First-principles data

B5N4P in R3m, -3% biaxial strain in the (0001) plane / DFT (PBE) / calculated VBM–CBM gap: 0.0 eV
Ba₂ZrTiO₆ in P4/mmm, No. 123, initial symmetry P4mm / MACE-MPA-0 (machine-learned potential) / volume per atom: 14 Å³/atom
Hg3STe2 in P3m1, +0.75% uniaxial strain along [0001] / DFT (LDA) / calculated VBM–CBM gap: 0.0 eV
TaNbSe₂S₂I₄, two-dimensional crystal, uniaxial strain of +3% in the sheet plane, transverse to the shortest primitive vector / DFT (LDA) / valence band maximum below the vacuum level: 5.3 eV
GeSiO₄ in Imm2, No. 44, at p = 5 GPa / DFT (r2SCAN) / a: 5.386 Å / lattice parameter b: 7.965 Å / c: 9.151 Å / D_calc: 2.787 g/cm^3 / mean nearest-neighbour distance: 1.624 Å / shortest O–X distance (X in the first shell): 1.585 Å
Hf₂Au₃Ga₃ in Amm2, No. 38 / DFT (PBEsol) / volume per atom: 17 Å³/atom
CdSmPd in P6̄2m, No. 189 / DFT (PBEsol) / D_calc: 9.190 g/cm^3 / mean nearest-neighbour distance: 2.891 Å / a: 7.492 Å / c: 4.117 Å / ⟨dNN⟩ (Sm site, 11-fold coordination): 3.218 Å
La₂Au₄GaSb in R3̄m, No. 166 / DFT (PBEsol) / density of electronic states g(E) within roughly 0.2 eV on either side of the Fermi level: 0.405 states/eV per atom
CaZn₂N₂ in P3̄m1, No. 164 / TPSS / calculated smallest valence-to-conduction band gap at the same k-point: 0.732 eV [observed: band gap 1.98 eV (trigonal, isostructural to CaMg2N2, ceramic, 10 K, photoluminescence)]
Sn2SiGe7C10 in C2, +1.5% shear strain between [100] and [001] / PET-OMat-S+D3(BJ) (machine-learned potential) / elastic strain energy: 1.669 meV atom⁻¹ / shear stress: 2.687 GPa
InGa₂AlSe₆ in R3, No. 146 / DFT (PBE) / D_calc: 5.425 g/cm^3 / mean nearest-neighbour distance: 2.572 Å / a: 6.661 Å / c: 18.04 Å / ⟨dNN⟩ (Se site, 4-fold coordination): 2.675 Å
LaSnAlTiO6 in F-43m, -1.2% uniaxial strain along [001] / DFT (PBEsol) / elastic strain energy: 1.340 meV atom⁻¹ / uniaxial stress (tension positive): -3.086 GPa
Co2Pd2GeSi3 in Pm / MACE-MPA-0 (machine-learned potential) (remark: without LO-TO splitting) / highest Γ-point phonon frequency: 351 cm^-1
Fe3Co2 in Fmmm, -1% biaxial strain in the (100) plane / MACE-MPA-0 (machine-learned potential) / volume per atom: 12 Å³/atom
Hg2SeTe in Pmc21 / DFT (LDA) (remark: doubtful: it includes the strain energy of another functional's geometry) / ΔHf: -0.2 eV/atom
CuCrOS in Pm, No. 6 / DFT (PBEsol) / a: 5.447 Å / lattice parameter b: 3.182 Å / c: 5.801 Å / D_calc: 5.407 g/cm^3 / mean nearest-neighbour distance: 2.032 Å / interaxial angle β in the conventional cell: 91.90 °